Simulation summary

| Crystal | Symmetry | System | Functional | Remark | Theoretical smallest valence-to-conduction band separation at the same k-point [eV] | observed |
|---|---|---|---|---|---|---|
| Ba5Nb4O15 | P-3m1 | - | PBE | - | 2.77 | smallest direct gap 3.9 eV (powder, diffuse reflectance) |
| Na2Zn3(SeO3)4 | C2/c | - | vdW-DF2 | - | 3.36 | - |
| CoPS3 | C2/m | - | PBE+U | - | 1.72 | - |
| NdVO4 | I4_1/amd | structure relaxed at the r²SCAN level | PBE0 | 4f levels left out | 5.29 | optical gap 3.72 eV (at room temperature, by reflectance and optical absorption, on a single crystal) |
| Ag2MoI4O14 | C2/c | structure relaxed at the r²SCAN level | B3LYP | - | 3.65 | - |
| Cs2HgSn3Se8 | P2_12_12_1 | - | vdW-DF-cx | - | 0.86 | band gap 1.96 eV (orthorhombic) |
| chalcopyrite CuInS2 | - | - | r2SCAN0 | - | 2.24 | band gap 1.53 eV (bulk) |
| 1T-SnSe2 | P-3m1 | - | revPBE+D3 | - | 0.82 | smallest direct gap 1.62 eV (CdI2 type (C6), direct transition, optical absorption) |